First-principles data

Formula, Symmetry, Case, Functional, Remark, Result, experimental value
Ru₂SnSeS₂, "Pc, #7", +2% [010] uniaxial strain, PET-MAD-S 1.6 (machine-learned potential), -, volume 18.1 Å³/atom, -
NbW2Si6, Fmmm, +2% uniaxial strain along [001], CHGNet 0.3.0 (machine-learned potential), -, volume 14.2 Å³/atom, -
Zr₁₀Al₆O, "P3̄1m, #162", "(112̄0) biaxial strain, ε_∥ = -3.6%, ε_⊥ = 0", GGA-PBE, -, "density of states within about 0.4 eV of the Fermi level 0.786 states/eV per atom; mean in-plane stress, positive in tension -10.43 GPa", -
Cu₂InGaO₄, "P2/m, #10", -, GGA-PBEsol, without LO-TO splitting, highest zone-center phonon frequency 679 cm-1, -
YGaAl₄N₆, "Cm, #8", -, PET-MAD-S 1.6 (machine-learned potential), without LO-TO splitting, highest zone-center phonon frequency 842 cm-1, -
HfN, "P6₃/mmc, #194", -, GGA-PBEsol, -, bulk modulus 280 GPa, "HfN (rock salt, Fm-3m): bulk modulus 306 GPa (from single-crystal elastic constants)"
Mg₂TiSn₃O₁₀, "Cm, #8", "(001) biaxial strain, ε_∥ = +2.25%, ε_⊥ = 0", DFT-LDA, -, mean distance to the nearest neighbour 1.995 Å; shortest distance from O to its first shell of neighbours 1.850 Å; longest distance from O to its first shell of neighbours 2.247 Å, -
BiPO₂Se₂, "Cmmm, #65", -, MACE-MPA-0 (machine-learned potential), without LO-TO splitting, highest zone-center phonon frequency 643 cm-1, -
KLaAu₄O₈, "I4̄, #82", (001) plane strained biaxially by +2%, SevenNet-0 (machine-learned potential), -, "energy relative to the unstrained cell 4.294 meV/atom; mean in-plane stress, positive in tension 2.232 GPa", -
W₃Ni, "Pm3̄m, #221", -, r²SCAN, -, formation energy 0.23 eV/atom, -
NiTi, P21/m, -4.5% biaxial strain in the (010) plane, r²SCAN, without LO-TO splitting, highest zone-center phonon frequency 281 cm-1, -
Mn₂CoCuSb₂, "P4̄m2, #115", -, revPBE, -, net magnetic moment 1.33 μB/atom, -
HfPtS₄, "P2/m, #10", -, GW (G0W0@LDA), "doubtful: the step to a band edge, which was taken from another method's bands, may not hold here", theoretical smallest direct gap 1.512 eV, -
BaMnPAs, I4/mmm, -1.6% biaxial strain in the (110) plane, GGA-PBEsol, -, net magnetic moment 0.00 μB/atom, -
VWO₅, "Pmn2₁, #31", magnetic ordering: ferromagnetic, PBE+U, -, theoretical band gap 0.85 eV, -
SiGeP2O, P21, +1% biaxial strain in the (010) plane, HSE06@PBE, -, theoretical band gap 2.07 eV, -
Sr₂RuHfO₆, "I4/m, #87", -, GGA-PBE, -, volume 13.1 Å³/atom, -
BaTiO3, Amm2, -, GGA-PBE, -, volume 13.5 Å³/atom, volume 12.85 Å³/atom (diffraction)
MoC2, P6222, -, r²SCAN, -, density of states within about 0.2 eV of the Fermi level 0.339 states/eV per atom, -
ordered In₀.₅Al₀.₅N, "Cm, #8", -2.25% [010] uniaxial strain, GGA-PBEsol, -, "energy relative to the unstrained cell 4.669 meV/atom; uniaxial stress, positive in tension -5.136 GPa", -
CoNi4Cu5, P-6m2, -, GGA-PBEsol, -, volume 10.8 Å³/atom, -
ordered W₀.₅Mo₀.₅Te₂, -, freestanding sheet, GGA-PBEsol, -, ionization energy 4.85 eV, -
Fe₆PtNi, "P4/mmm, #123", (110) plane strained biaxially by -2.25%, DFT-LDA, -, net magnetic moment 2.09 μB/atom, -
Ga₃AsSb₂, "Imm2, #44", -0.8% [100] uniaxial strain, PET-OMAD-S (machine-learned potential), -, volume 26.4 Å³/atom, -
HfTaSe₄, -, "freestanding sheet, ε_biax = +1% in plane", PET-OMat-S (machine-learned potential), -, "energy relative to the unstrained cell 1.945 meV/atom; mean in-plane stress, positive in tension 0.801 N/m", -
La4Ni3O10, I4/mmm, +0.5% uniaxial strain along [001], GGA-PBEsol, doubtful, net magnetic moment 0.02 μB/atom, -
Ga₆AlP₃As₄, "R3m, #160", (0001) plane strained biaxially by +1%, GGA-PBEsol, -, "hole mass (harmonic mean over directions) 0.153 m_e; energy relative to the unstrained cell 2.130 meV/atom; mean in-plane stress, positive in tension 1.666 GPa", -
Al2CS, R3m, +0.5% uniaxial strain along [1-100], GGA-PBE, without LO-TO splitting, highest zone-center phonon frequency 718 cm-1, -
Mg₂CdZn₅O₈, "Cm, #8", (001) plane strained biaxially by -0.5%, r²SCAN, -, lattice constant a 21.72 Å; lattice constant b 3.270 Å; lattice constant c 5.740 Å; density 5.190 g/cm³; mean distance to the nearest neighbour 1.979 Å; shortest distance from O to its first shell of neighbours 1.930 Å, -
MgCr₂O₄, "I4₁/amd, #141", "(001) biaxial strain, ε_∥ = +3%, ε_⊥ = 0", r²SCAN, -, mean distance to the nearest neighbour 2.019 Å; shortest distance from Mg to its first shell of neighbours 2.018 Å; longest distance from Mg to its first shell of neighbours 2.018 Å, -
TiGeSi, "C2/c, #15", -, GGA-PBEsol, -, lattice constant a 4.882 Å; lattice constant b 8.366 Å; lattice constant c 4.953 Å; density 5.604 g/cm³; mean distance to the nearest neighbour 2.565 Å; β of the conventional cell 119.5 °, -
GaAl₂N₂Sb, "P3m1, #156", -, DFT-LDA, -, volume 15.0 Å³/atom, -